Simulation summary

Q: What does PBEsol give for orthorhombic Si3GeSn2 (#44) (uniaxial [001] strain of +1.6%)?
A: The density of states within about 0.2 eV of the Fermi energy is 0.120 states/eV per atom, the strain energy is 1.555 meV atom⁻¹ and the longitudinal stress in uniaxial tension (+) or compression (−) is 1.189 GPa.

Q: What does PBEsol give for monoclinic Hf2VC3 (#11)?
A: The calculated E_g is 0.00 eV.

Task: estimate the SCAN result for HfSnO4 (P-4m2).
Answer: volume per atom 11.1 Å3/atom

Task: estimate the SCC-DFTB (tight binding) result for hexagonal diamond (C) ((0001) in-plane biaxial strain of -1%).
Answer: calculated lowest direct band-gap energy E_dir 6.863 eV
Experiment gives unstrained C (diamond, Fd-3m) a smallest direct gap of 7.3 eV (Γ25'v to Γ15c).

Q: What does LDA give for monoclinic GaB2N2P (#8) (remark: without LO-TO splitting)?
A: The top zone-centre optical mode is 1224 1/cm.

Task: estimate the MACE-MPA-0+D3(BJ) (machine-learned potential) result for alpha-GaN.
Answer: volume per atom 11.4 Å3/atom
Experimentally, it has a volume of 11.52 Å³/atom (diffraction).

Q: What does rigid-ion Morse (force field) give for cuprite (Cu2O) ((001) in-plane biaxial strain of +4.5%) (remark: without LO-TO splitting)?
A: The top zone-centre optical mode is 746 1/cm.
Experiment gives unstrained Cu2O (cuprite, Pn-3m) a highest zone-centre phonon of 605 cm⁻¹ (single crystal, infrared reflectance with Kramers-Kronig transformation).

Task: estimate the MACE-MPA-0 (machine-learned potential) result for hexagonal Al2NP (#187) (remark: doubtful: it includes the strain energy of another functional's geometry).
Answer: formation energy from the elements -0.10 eV per atom

Task: estimate the SevenNet-0 (machine-learned potential) result for trigonal HfTa2C3 (#164) (ε = -1.5% along [1-100], all other strain components zero).
Answer: strain energy 3.838 meV atom⁻¹ and longitudinal stress in uniaxial tension (+) or compression (−) -7.090 GPa

Task: estimate the HSE06 result for rhombohedral NaBiO3 (#161) (using the NaNbO3 cell parameters).
Answer: calculated lowest direct band-gap energy E_dir 2.051 eV

Q: What does PBE give for tetragonal ordered PbTe0.5S0.5 (#123) (shear strain of +3.6% between the [110] and [001] directions)?
A: The average distance from each atom to its closest neighbor is 3.160 Å, the minimum first-shell coordination distance d_min of S is 3.160 Å and the longest S–neighbour distance in the first coordination sphere is 3.161 Å.

Task: estimate the MEAM (force field) result for MnFe2Co (Pmmm) (-2.25% uniaxial strain along [100]).
Answer: volume per atom 11.6 Å3/atom

Q: What does PBEsol give for triclinic ordered Si0.5Ge0.5O2 (#1) (under 4 GPa pressure)?
A: The conduction-band effective mass is 0.54 m0.

Task: estimate the r²SCAN result for antifluorite Li2S ((110) in-plane biaxial strain of +3.6%).
Answer: calculated lowest direct band-gap energy E_dir 4.408 eV

Task: estimate the PBEsol result for tetragonal YGaN2 (#141).
Answer: orientationally averaged effective hole mass (harmonic average) 0.529 m0

Task: estimate the r²SCAN+D3(BJ) result for monoclinic HfSn3S8 (#12) (+1.5% (100) biaxial strain, out-of-plane dimension fixed).
Answer: orientationally averaged effective hole mass (harmonic average) 0.768 m0, strain energy 5.048 meV atom⁻¹ and average in-plane normal stress (+ tensile, − compressive) 2.384 GPa